Computed values

With GGA-PBEsol, we obtain for an isolated sheet of SrZrTe6 (+1.2% biaxial strain in its plane) an average nearest-neighbour interatomic distance of 3.083 Å, a distance between the outermost atomic planes of 9.089 Å, a shortest Zr nearest-neighbour distance of 2.940 Å and a maximum first-shell bond length around zirconium of 3.209 Å.
Calculations on Pb4SnS3Te2 in I4mm (+1.5% biaxial strain in the (001) plane) with LDA yield a lattice constant a of 4.365 Å, a length of lattice vector c of 30.07 Å, a density of 7.529 g/cm³, an average nearest-neighbour interatomic distance of 2.893 Å, a shortest Pb nearest-neighbour distance of 2.835 Å and a maximum first-shell bond length around lead of 3.337 Å.
Calculations on GeSiO3 in #38 with GGA-PBE yield an E_form of -1.87 eV/atom.
With MACE-MPA-0 (machine-learned potential), we obtain for Na5NiSO2 in #123 (-2% biaxial strain in the (100) plane) an average volume per atom of 19.2 Å3/atom. Experimentally, unstrained Na5NiSO2 (P4/mmm) has a volume of 18.99 Å³/atom (diffraction).